DFT results

ZnBeS2 (Pna2_1) was studied in DFT-r2SCAN, where its electronic contribution to the dielectric constant equals 5.22, its ionic part of the relative permittivity equals 2.74, its index of refraction (n) equals 2.28, its Δn equals 0.035, its below-bandgap Fresnel reflectance equals 0.153 and its electronic part of the polarisability (α_el) equals 9.39 Å³ per formula unit.
Gd2Ge2O7 (P41212) was studied in r2SCAN and HSE06, where its electronic contribution to the dielectric constant equals 3.41, its ionic part of the relative permittivity equals 7.75, its index of refraction (n) equals 1.85, its Δn equals 0.015, its below-bandgap Fresnel reflectance equals 0.088 and its electronic part of the polarisability (α_el) equals 15.8 Å³ per formula unit. In experiments on Gd2Ge2O7 (phase not stated), the refractive index is 1.922.
layered double perovskite Cs4CdSb2Cl12 was studied in DFT-HSE06, where its electronic contribution to the dielectric constant equals 3.25, its index of refraction (n) equals 1.80, its Δn equals 0.003, its below-bandgap Fresnel reflectance equals 0.082 and its electronic part of the polarisability (α_el) equals 61.0 Å³ per formula unit.
Within DFT-HSE06, cubic carnegieite NaAlSiO4 is found to have an electronic contribution to the dielectric constant of 2.18, an index of refraction (n) of 1.48, a Δn of 0.000, a below-bandgap Fresnel reflectance of 0.037 and an electronic part of the polarisability (α_el) of 6.64 Å³ per formula unit. As measured, NaAlSiO4 (nepheline, P63) has a size of the birefringence of 0.004. As measured, NaAlSiO4 (nephelite, P63) has a refractive index of 1.537 (at 589 nm, single value).
Within DFT-HSE06, FeAlF5 (Immm) is found to have an electronic contribution to the dielectric constant of 2.06, an index of refraction (n) of 1.44, a Δn of 0.007, a below-bandgap Fresnel reflectance of 0.032 and an electronic part of the polarisability (α_el) of 5.17 Å³ per formula unit.
BaSn(AsO4)2 (P-3) was studied in DFT-HSE06, where its electronic contribution to the dielectric constant equals 3.03, its index of refraction (n) equals 1.74, its Δn equals 0.004, its below-bandgap Fresnel reflectance equals 0.073 and its electronic part of the polarisability (α_el) equals 17.0 Å³ per formula unit.
barium hexaselenohypodiphosphate (P2_1/c) was studied in DFT-HSE06, where its electronic contribution to the dielectric constant equals 5.47, its index of refraction (n) equals 2.34, its Δn equals 0.104, its below-bandgap Fresnel reflectance equals 0.161 and its electronic part of the polarisability (α_el) equals 40.9 Å³ per formula unit.
Within r2SCAN and r2SCAN+rVV10, TlBi2Cl7 (P-1) is found to have an electronic contribution to the dielectric constant of 4.25, an ionic part of the relative permittivity of 17.5, an index of refraction (n) of 2.06, a Δn of 0.089, a below-bandgap Fresnel reflectance of 0.120 and an electronic part of the polarisability (α_el) of 35.4 Å³ per formula unit.
Within DFT-HSE06, LiAlGe (F-43m) is found to have an electronic contribution to the dielectric constant of 13.5, an index of refraction (n) of 3.67, a Δn of 0.000, a below-bandgap Fresnel reflectance of 0.327 and an electronic part of the polarisability (α_el) of 10.2 Å³ per formula unit.
Within r2SCAN+U and HSE06, AgFeF4 (Cmcm) is found to have an electronic contribution to the dielectric constant of 2.65, an ionic part of the relative permittivity of 6.20, an index of refraction (n) of 1.63, a Δn of 0.023, a below-bandgap Fresnel reflectance of 0.057 and an electronic part of the polarisability (α_el) of 7.00 Å³ per formula unit.
Within DFT-HSE06, Sr3Ta2VO9 (P-3m1) is found to have an electronic contribution to the dielectric constant of 5.44, an index of refraction (n) of 2.33, a Δn of 0.015, a below-bandgap Fresnel reflectance of 0.160 and an electronic part of the polarisability (α_el) of 27.6 Å³ per formula unit.
MnCr2Se4 (Fd-3m) was studied in DFT-HSE06, where its electronic contribution to the dielectric constant equals 8.77, its index of refraction (n) equals 2.96, its Δn equals 0.000, its below-bandgap Fresnel reflectance equals 0.245 and its electronic part of the polarisability (α_el) equals 26.1 Å³ per formula unit.
Within r2SCAN and r2SCAN+rVV10, Ba3B2S6 (C2/c) is found to have an electronic contribution to the dielectric constant of 4.19, an ionic part of the relative permittivity of 4.45, an index of refraction (n) of 2.05, a Δn of 0.149, a below-bandgap Fresnel reflectance of 0.118 and an electronic part of the polarisability (α_el) of 35.5 Å³ per formula unit.
SrTi3(BO3)4 (C2) was studied in DFT-HSE06, where its electronic contribution to the dielectric constant equals 3.81, its index of refraction (n) equals 1.95, its Δn equals 0.089, its below-bandgap Fresnel reflectance equals 0.104 and its electronic part of the polarisability (α_el) equals 24.2 Å³ per formula unit.
Within DFT-HSE06, MgZnCo4S8 (F-43m) is found to have an electronic contribution to the dielectric constant of 8.79, an index of refraction (n) of 2.97, a Δn of 0.000, a below-bandgap Fresnel reflectance of 0.246 and an electronic part of the polarisability (α_el) of 39.0 Å³ per formula unit.
Within r2SCAN and r2SCAN+rVV10, K2Pb3(CO3)3F2 (P6_3/mmc) is found to have an electronic contribution to the dielectric constant of 3.38, an ionic part of the relative permittivity of 21.5, an index of refraction (n) of 1.84, a Δn of 0.225, a below-bandgap Fresnel reflectance of 0.087 and an electronic part of the polarisability (α_el) of 29.2 Å³ per formula unit.
Within DFT-r2SCAN, NbNiGa (F-43m) is found to have an electronic contribution to the dielectric constant of 29.0, an ionic part of the relative permittivity of 7.54, an index of refraction (n) of 5.38, a Δn of 0.000, a below-bandgap Fresnel reflectance of 0.472 and an electronic part of the polarisability (α_el) of 10.0 Å³ per formula unit.
ε-indium monoselenide (P-6m2) was studied in r2SCAN and r2SCAN+rVV10, where its electronic contribution to the dielectric constant equals 7.23, its ionic part of the relative permittivity equals 2.47, its index of refraction (n) equals 2.69, its Δn equals 0.066, its below-bandgap Fresnel reflectance equals 0.209 and its electronic part of the polarisability (α_el) equals 9.48 Å³ per formula unit. Experimentally, InSe (phase not stated) has an electronic permittivity of 6.2 (in the basal plane).
Within DFT-HSE06, La2ScVO6 (P2_1/c) is found to have an electronic contribution to the dielectric constant of 4.60, an index of refraction (n) of 2.14, a Δn of 0.055, a below-bandgap Fresnel reflectance of 0.133 and an electronic part of the polarisability (α_el) of 16.6 Å³ per formula unit.
vlodavetsite (Ca2Al(SO4)2ClF2·4H2O) was studied in DFT-HSE06, where its electronic contribution to the dielectric constant equals 2.30, its index of refraction (n) equals 1.52, its Δn equals 0.056, its below-bandgap Fresnel reflectance equals 0.042 and its electronic part of the polarisability (α_el) equals 22.4 Å³ per formula unit.
w-boron nitride was studied in DFT-HSE06, where its electronic contribution to the dielectric constant equals 4.41, its index of refraction (n) equals 2.10, its Δn equals 0.036, its below-bandgap Fresnel reflectance equals 0.126 and its electronic part of the polarisability (α_el) equals 1.50 Å³ per formula unit. As measured, BN (cubic) has an electronic permittivity of 4.5 (polycrystal, 298 K, hot-pressed compact of crystallites, infrared reflectivity oscillator analysis). As measured, BN (hexagonal layered (hBN), P63/mmc) has a size of the birefringence of 0.9 (single crystal, at 250 nm, optically negative, imaging spectroscopic ellipsometry). As measured, BN (zincblende, F-43m) has a refractive index of 2.117 (nominally at 540-590 nm).
MgAl2Si6O16 (P1) was studied in DFT-r2SCAN, where its electronic contribution to the dielectric constant equals 2.28, its ionic part of the relative permittivity equals 2.25, its index of refraction (n) equals 1.51, its Δn equals 0.012, its below-bandgap Fresnel reflectance equals 0.041 and its electronic part of the polarisability (α_el) equals 24.6 Å³ per formula unit.
Egyptian blue (P4/ncc) was studied in DFT-HSE06, where its electronic contribution to the dielectric constant equals 2.61, its index of refraction (n) equals 1.61, its Δn equals 0.052, its below-bandgap Fresnel reflectance equals 0.055 and its electronic part of the polarisability (α_el) equals 16.8 Å³ per formula unit. In the lab, it shows a refractive index of 1.636 (cuprorivaite, at 589 nm).
MgZnMoO4 (Imma) was studied in DFT-HSE06, where its electronic contribution to the dielectric constant equals 4.50, its index of refraction (n) equals 2.12, its Δn equals 0.361, its below-bandgap Fresnel reflectance equals 0.129 and its electronic part of the polarisability (α_el) equals 10.0 Å³ per formula unit.
SrNi2Sn2O7 (I4/mmm) was studied in DFT-HSE06, where its electronic contribution to the dielectric constant equals 4.05, its index of refraction (n) equals 2.01, its Δn equals 0.013, its below-bandgap Fresnel reflectance equals 0.113 and its electronic part of the polarisability (α_el) equals 17.2 Å³ per formula unit.
SrAgInF6 (P42nm) was studied in DFT-HSE06, where its electronic contribution to the dielectric constant equals 2.15, its index of refraction (n) equals 1.47, its Δn equals 0.028, its below-bandgap Fresnel reflectance equals 0.036 and its electronic part of the polarisability (α_el) equals 10.1 Å³ per formula unit.
Within DFT-HSE06, SrSnSeS (Pmm2) is found to have an electronic contribution to the dielectric constant of 10.7, an index of refraction (n) of 3.27, a Δn of 0.967, a below-bandgap Fresnel reflectance of 0.283 and an electronic part of the polarisability (α_el) of 20.4 Å³ per formula unit.
Within DFT-r2SCAN, Ca2PdO4 (Pbam) is found to have an electronic contribution to the dielectric constant of 5.64, an ionic part of the relative permittivity of 6.62, an index of refraction (n) of 2.37, a Δn of 0.521, a below-bandgap Fresnel reflectance of 0.166 and an electronic part of the polarisability (α_el) of 12.6 Å³ per formula unit.
Li4(OH)3Cl (P2_1/m) was studied in DFT-HSE06, where its electronic contribution to the dielectric constant equals 2.20, its index of refraction (n) equals 1.48, its Δn equals 0.010, its below-bandgap Fresnel reflectance equals 0.038 and its electronic part of the polarisability (α_el) equals 8.24 Å³ per formula unit.
Within DFT-HSE06, CuInSiSe4 (I-4) is found to have an electronic contribution to the dielectric constant of 6.77, an index of refraction (n) of 2.60, a Δn of 0.002, a below-bandgap Fresnel reflectance of 0.198 and an electronic part of the polarisability (α_el) of 27.1 Å³ per formula unit.
C3H9F6N3O2V2 (P222_1) was studied in DFT-HSE06, where its electronic contribution to the dielectric constant equals 2.36, its index of refraction (n) equals 1.54, its Δn equals 0.067, its below-bandgap Fresnel reflectance equals 0.045 and its electronic part of the polarisability (α_el) equals 18.3 Å³ per formula unit.
Within DFT-r2SCAN, RbH3P2O6 (P-1) is found to have an electronic contribution to the dielectric constant of 2.37, an ionic part of the relative permittivity of 5.59, an index of refraction (n) of 1.54, a Δn of 0.027, a below-bandgap Fresnel reflectance of 0.045 and an electronic part of the polarisability (α_el) of 11.9 Å³ per formula unit.